crystal  symmetry  case  method  result  measured
hafnium zirconate (HfZrO4)  P-4m2  +0.8% [001] uniaxial strain  DFT (PBEsol)  calculated direct band gap 4.335 eV  -
Nd2Co12As3P4  P-6  -  DFT (PBE)  ΔH_f -0.61 eV atom⁻¹  -
Al  Fm-3m  -  DFT (PBE)  C44 36.04 GPa; Poisson's ratio from the Hill-averaged bulk and shear moduli 0.319; longitudinal sound speed in the polycrystalline material 6.687 km s⁻¹; v_t (polycrystal) 3.450 km s⁻¹; θ_D from elastic constants 451.9 K  C44 = 28 GPa (fcc, single crystal, 300 K, literature measurements), Poisson's ratio = 0.33 (fcc), longitudinal speed of sound = 6.42 km/s (approximate), transverse speed of sound = 3.08 km/s (polycrystal, 293 K), Debye temperature = 428 K (compiled low-temperature limit)
Mg4Zn4S5Se3  R3m  -1% equibiaxial strain in (0001)  DFT (PBEsol)  average volume per atom 21.8 Å^3/atom  -